Calculated properties

| compound | space group | case | experiment | theory | remark | result |
|---|---|---|---|---|---|---|
| rhombohedral bismuth ferrite | - | point defect Va(Bi)^0, 30-atom supercell, referenced to the pure elements | - | DFT (r2SCAN) | doubtful | formation energy 5.07 eV |
| MoSeTe | R3m | - | - | PET-OMAD-S+D3(BJ) (machine-learned potential) | without LO-TO splitting | highest zone-center phonon 326 cm-1 |
| Cs2SnBrCl5 | I4mm | - | - | DFT-PBEsol | doubtful | hole mass (harmonic mean over directions) 1.295 m_e |
| W2SSe3 | P-3m1 | point defect Va(W)^0 (next to 6 Se), 36-atom supercell, referenced to the pure elements | - | rev-vdW-DF2 | - | formation energy 4.78 eV |
| Al2Ga2PAs3 | Amm2 | - | - | DFT-PBEsol | - | mean distance from Al to its 4 nearest neighbours 2.433 Å |
| Nb2CSn MAX phase | - | point defect O(C), O doping level: 12.5% | - | DFT-PBEsol | - | density of states within about 0.4 eV of the Fermi level 0.504 states/eV per atom |
| GaAl2BN4 | Pm | point defect Va(N)^0 (next to 4 Al), 32-atom supercell, referenced to the pure elements | - | DFT (LDA) | doubtful: it includes the strain energy of another functional's geometry | formation energy 5.93 eV |
| NaPtInPb(110) | F-43m | film thickness 9.7 Å | - | DFT-PBEsol | - | surface energy 0.23 J/m2 |
| Ni3Fe | Cmmm | Cu substituting for Ni (next to 2 Fe and 10 Ni), 16.7% Cu | - | DFT (LDA) | - | density of states within about 0.4 eV of the Fermi level 1.117 states/eV per atom; spin polarisation near the Fermi level -47.31 %; net spin moment of the cell 7.893 μB; largest spin moment on one atom 2.557 μB |
| TaWN2(11-20) | P3m1 | film thickness 6.1 Å | - | DFT-PBEsol | - | electron affinity 3.91 eV |
| β-InSe | P63/mmc | sheet, 2 layers | InSe (P63/mmc): band gap 1.34 eV (as the energy of the lowest free exciton, at 17 K, by optical absorption, on a single crystal) | HSE06@PBE | - | calculated smallest direct gap 1.781 eV |
| PdNiGe(100) | P4/nmm | film thickness 7.3 Å | - | DFT-PBE | - | work function 4.58 eV |
| InGaP2 | P3m1 | - | - | DFT-PBE | - | lattice constant a 4.051 Å; lattice constant c 19.93 Å |
| InAlPAs | Pmm2 | point defect Si(Al), 1/8 substitution | - | DFT (r2SCAN) | - | lattice constant a 4.090 Å; lattice constant b 4.081 Å; lattice constant c 5.786 Å; mean distance from the doped site to its 4 nearest neighbours 2.381 Å; change in volume per atom -0.025 % |
| SrAl2Si2 | P-3m1 | Ga substituting for Si, 1 in 12 | - | DFT (r2SCAN) | - | density of states within about 0.4 eV of the Fermi level 0.158 states/eV per atom |
| vanadium diselenide | P-3m1 | sheet, 4 layers thick | - | PBE+D3(BJ) | - | density of states within about 0.2 eV of the Fermi level 0.624 states/eV per atom; spin polarisation near the Fermi level -3.13 %; largest spin moment on one atom 0.492 μB |